Simulation summary

formula & symmetry & method & remark & result & observed \\
\hline
CsFe4Te4 & Imm2 & DFT-r2SCAN & - & highest magnetic moment on any atom 3.16 μ_B; magnetic polarization J 0.00 T; energy of the lowest non-ferromagnetic order relative to the ferromagnetic state -137 meV per magnetic atom & - \\
Mg5Al7O16 & P2/m & DFT-r2SCAN & the magnetic order is undecided & highest magnetic moment on any atom 0.14 μ_B; magnetic polarization J 0.04 T; absolute value of the spin polarization at E$_{F}$ 99 % & - \\
tetragonal BaFeO$_{3}$ & I4/mmm, tetragonal & DFT-r2SCAN & - & highest magnetic moment on any atom 3.15 μ_B; magnetic polarization J 0.75 T; absolute value of the spin polarization at E$_{F}$ 90 %; energy of the lowest non-ferromagnetic order relative to the ferromagnetic state 11 meV per magnetic atom & BaFeO3 (cubic perovskite, Pm-3m): saturation moment per atom 0.7 μB (powder, in a saturating field, magnetisation) \\
orthorhombic Co$_{2}$Pt & Immm, orthorhombic & DFT-r2SCAN & - & highest magnetic moment on any atom 2.09 μ_B; magnetic polarization J 1.35 T; absolute value of the spin polarization at E$_{F}$ 72 %; energy of the lowest non-ferromagnetic order relative to the ferromagnetic state 122 meV per magnetic atom & - \\
Nd3Ni2Sb3O14 & C2 & r2SCAN+U & 4f moments left out & highest magnetic moment on any atom 1.73 μ_B; magnetic polarization J 0.00 T; energy of the lowest non-ferromagnetic order relative to the ferromagnetic state -1 meV per magnetic atom & - \\
rhombohedral BaYb$_{3}$O$_{4}$ & R$\bar{3}$m, rhombohedral & DFT-r2SCAN & the magnetic order is undecided & highest magnetic moment on any atom 0.21 μ_B; magnetic polarization J 0.00 T; absolute value of the spin polarization at E$_{F}$ 0.00 %; energy of the lowest non-ferromagnetic order relative to the ferromagnetic state -1 meV per magnetic atom & - \\
monoclinic Bi$_{2}$FeAlO$_{6}$ & P2$_{1}$, monoclinic & DFT-r2SCAN & - & highest magnetic moment on any atom 3.69 μ_B; magnetic polarization J 0.00 T; energy of the lowest non-ferromagnetic order relative to the ferromagnetic state -29 meV per magnetic atom & - \\
orthorhombic NiPtO$_{4}$ & Cmmm, orthorhombic & r2SCAN+U & the magnetic order is undecided & highest magnetic moment on any atom 1.49 μ_B; magnetic polarization J 0.00 T; absolute value of the spin polarization at E$_{F}$ 0.00 %; energy of the lowest non-ferromagnetic order relative to the ferromagnetic state -2 meV per magnetic atom & - \\
Ca2CuNi2V3O12 & P21/c & r2SCAN+U & - & highest magnetic moment on any atom 1.70 μ_B; magnetic polarization J 0.00 T; energy of the lowest non-ferromagnetic order relative to the ferromagnetic state -4 meV per magnetic atom & - \\
rhombohedral KBa$_{2}$P & R$\bar{3}$m, rhombohedral & DFT-r2SCAN & the magnetic order is undecided & highest magnetic moment on any atom 0.04 μ_B; magnetic polarization J 0.04 T; absolute value of the spin polarization at E$_{F}$ 41 % & - \\
SrMgCoH6 & P4/nmm & DFT-r2SCAN & the magnetic order is undecided & highest magnetic moment on any atom 0.38 μ_B; magnetic polarization J 0.00 T; absolute value of the spin polarization at E$_{F}$ 0.00 %; energy of the lowest non-ferromagnetic order relative to the ferromagnetic state -7 meV per magnetic atom & - \\
rhombohedral HgNiMn$_{2}$O$_{6}$ & R3, rhombohedral & r2SCAN+U & - & highest magnetic moment on any atom 2.68 μ_B; magnetic polarization J 0.00 T; energy of the lowest non-ferromagnetic order relative to the ferromagnetic state -28 meV per magnetic atom & - \\